Calculated properties

r2SCAN predicts that Th21As4O36 in P-6 has a cell volume per atom of 15.7 A^3/atom.
r2SCAN gives Ag1 Pd1 Zr1 in I4mm a cell volume per atom of 18.0 A^3/atom.
vdW-DF-cx predicts that Cl1 Cs2 in R-3m has a cell volume per atom of 61.9 A^3/atom.
r2SCAN gives hexagonal close-packed yttrium (spin polarisation off) a cell volume per atom of 33.5 A^3/atom. In the lab, Y (P63/mmc) shows a volume of 33.79 Å³/atom (diffraction).
r2SCAN+rVV10 predicts that Ti2Cd3 in P-3m1 has a cell volume per atom of 19.3 A^3/atom.
PBE predicts that CsAu5Sn4 in P-3m1 has a cell volume per atom of 27.5 A^3/atom.
r2SCAN+rVV10 gives Cu1 K1 S4 Y2 in Cmcm a cell volume per atom of 22.4 A^3/atom. In the lab, it shows a volume of 22.50 Å³/atom (diffraction).
r2SCAN+rVV10 predicts that spinel Y2CdS4 has a cell volume per atom of 25.1 A^3/atom.
r2SCAN+rVV10 predicts that Nd2 S2 Te1 in P-3m1 has a cell volume per atom of 28.8 A^3/atom. In the lab, it shows a volume of 28.33 Å³/atom (diffraction).
r2SCAN predicts that La1 Sc1 Se3 in Pnma has a cell volume per atom of 25.9 A^3/atom.
r2SCAN gives Mg1 Na1 O4 V1 in Cmcm a cell volume per atom of 11.9 A^3/atom.
r2SCAN gives Cl1 La3 Mg1 O5 in P4/nmm a cell volume per atom of 16.1 A^3/atom.